First-principles data

crystal; symmetry; case; method; remark; result; observed
NaLaZr2O6; Imm2; uniaxial strain ε = +1% along [010]; DFT (PBEsol); -; "lowest Γ-point phonon frequency excluding acoustic modes (imaginary reported as negative) -36.51 1/cm; average high-frequency dielectric constant 4.837; directionally averaged long-wavelength refractive index 2.199"; -
NaTi2CP; P4mm; -; PET-OMAD-S (machine-learned potential); without LO-TO splitting; highest Γ-point phonon frequency 583 1/cm; -
Sr5Si3; I4/mcm; +0.5% isotropic strain within the (001) plane; DFT (PBEsol); -; "length of lattice vector a 8.013 Å; unit cell dimension c 15.58 Å; density 3.468 g/cm^3; mean distance to the closest neighbouring atom 3.063 Å; smallest first-neighbour distance of silicon 2.443 Å; longest center-to-vertex distance in the Si coordination polyhedron 3.393 Å"; unstrained Sr5Si3 (I4/mcm): a = 8.089, c = 15.733 Å (298 K, diffraction)
ordered W0.5Mo0.5Se1.75Te0.25; Cm; -0.75% isotropic strain within the (100) plane; rVV10; -; average volume per atom 22 Å3/atom; -